B<sub>6</sub>P (R-3m), r²SCAN-relaxed geometry by DD-RSH-CAM -> theoretical band gap 3.4 eV; vs lab value: band gap 3.3 eV (300 K, indirect)
Na2B8O13 (P21/c) by LAK -> theoretical band gap 6.0 eV
CdCl2-type Cl<sub>2</sub>Co, structure optimized with r2SCAN+rVV10+U by hybrid DFT (HSE06) -> theoretical band gap 4.2 eV; vs lab value: optical gap 3.35 eV (single crystal, charge-transfer absorption edge)
B<sub>11</sub>Ba<sub>4</sub>FO<sub>20</sub> (Cmc2<sub>1</sub>) by r2SCAN0 -> theoretical band gap 7.8 eV
AsI<sub>3</sub> (R-3), at the r2SCAN+rVV10 geometry by G₀W₀@r2SCAN -> theoretical band gap 3.1 eV; vs lab value: band gap 2.31 eV (90 K, indirect, optical absorption)
BrOTi (Pmmn), structure optimized with r2SCAN+rVV10+U by G₀W₀@r2SCAN+U with spin-orbit coupling -> theoretical band gap 2.1 eV; vs lab value: band gap 1.65 eV
LaCuOTe (P4/nmm) by hybrid DFT (HSE06) -> theoretical band gap 2.3 eV; vs lab value: band gap 2.4 eV (indirect)
calcium tantalum oxynitride (Pmc21) by r2SCAN+D4 -> theoretical band gap 2.0 eV; vs lab value: CaTaO2N (perovskite, Pnma): optical gap 2.4 eV (powder, from absorption onset wavelength, diffuse reflectance)